We ran DFT (PBEsol) on NiCu₂Se₃ in P6̄m2, #187 (under 1.5 GPa) (remark: doubtful: the smearing may have much effect on the result) and found that its magnetic moment is 0.00 μ_B/atom.
Experiment gives Fe0.5Pd0.5 (alloy, Fm-3m) a saturation moment per atom of 1.604 μB. We ran DFT (PBEsol) on FePd in P-6m2 and found that its magnetic moment is 1.56 μ_B/atom.
We ran r2SCAN+rVV10 on SnNiCuIn in F4̄3m, #216 (same cell size and shape as AuCuNiSn) and found that its magnetic moment is 0.00 μ_B/atom.
When Fe2CoMn in R3m (-0.5% biaxial strain in the (0001) plane) is calculated with DFT (PBE) (remark: doubtful), the magnetic moment is 0.91 μ_B/atom.
When RuHfSr₂O₆ in I4/m, #87 (-1% (001) biaxial strain) is calculated with DFT (r2SCAN), the magnetic moment is 0.20 μ_B/atom.
We ran BLYP on Ni₂Co₂SiGe in Pm, #6 and found that its magnetic moment is 0.14 μ_B/atom.
In experiments on Fe0.5Ni0.5 (alloy, Fm-3m), the saturation moment per atom is 1.56 μB (single crystal, 300 K, disordered, volume magnetization). We ran DFT (PBE) on L10 FeNi and found that its magnetic moment is 1.58 μ_B/atom.
We ran DFT-LDA on W3ReSe8 in P-6m2 (+1.6% uniaxial strain along [11-20], other dimensions held) and found that its magnetic moment is 0.00 μ_B/atom.
We ran DFT (r2SCAN) on MnY₂SbO₇ in Imma, #74 and found that its magnetic moment is 0.36 μ_B/atom.
When CuV₂Si₄ in Cmcm, #63 is calculated with DFT (PBE), the magnetic moment is 0.00 μ_B/atom.
When CuNa₂O₂ in Immm, #71 is calculated with TPSS, the magnetic moment is 0.20 μ_B/atom.
We ran revPBE on Ru2FePb in Fm-3m and found that its magnetic moment is 1.06 μ_B/atom.